First-principles data

compound	space group	system	functional	remark	result	measured
SnCd2Se3	I4/mmm, tetragonal	-2.4% equibiaxial strain in (100)	PET-OMAD-S (machine-learned potential)	-	V/N 23.0 Å^3/atom	-
Cs2AgTaS4	Fddd, orthorhombic	uniaxially strained by +3% along [001]	DFT (PBEsol)	-	strain energy per atom 1.343 meV atom⁻¹; uniaxial stress (+ tensile, − compressive) 0.511 GPa	-
BaSrZrTiO6	Pmmm	-	DFT (PBE)	-	electron effective mass m* 0.64 m_0	-
CrNbCN	R3m, rhombohedral	-	vdW-DF	doubtful	density of states within about 0.2 eV of the Fermi energy 0.245 states/eV per atom; spin polarisation in the vicinity of the Fermi level -63.98 %	-
CdZn2O3	Cm, monoclinic	uniaxially strained by +1% along [010]	DFT (PBEsol)	-	strain energy per atom 0.286 meV atom⁻¹; uniaxial stress (+ tensile, − compressive) 0.854 GPa	-
Co2PdNi2	R-3m, rhombohedral	P = 10 GPa	DFT (r2SCAN)	-	density of states within about 0.2 eV of the Fermi energy 1.040 states/eV per atom; spin polarisation in the vicinity of the Fermi level -73.16 %; largest on-site spin moment 1.964 Bohr magnetons	-
Mg4Zn3O7	R-3m, rhombohedral	-1.2% equibiaxial strain in (0001)	DFT (PBE)	-	calculated VBM–CBM gap 1.89 eV	-
LiLaHfZrO6	I-4, tetragonal	-	DFT (r2SCAN)	-	calculated min. direct gap 4.322 eV	-
Li2SrTaNbO7	Cmmm, orthorhombic	-	SevenNet-l3i5 (machine-learned potential)	-	V/N 12.3 Å^3/atom	-
TiTa2NbCo8	R3m, rhombohedral	-	MACE-MPA-0 (machine-learned potential)	-	V/N 12.7 Å^3/atom	-
HfSiO4	P-3m1, trigonal	-	MACE-MPA-0+D3(BJ) (machine-learned potential)	-	V/N 22.7 Å^3/atom	HfSiO4 (I41/amd): volume 10.73 Å³/atom (diffraction)
SnZnO2	P4mm, tetragonal	P = 1 GPa	DFT (PBEsol)	-	density of states within about 0.4 eV of the Fermi energy 0.132 states/eV per atom	-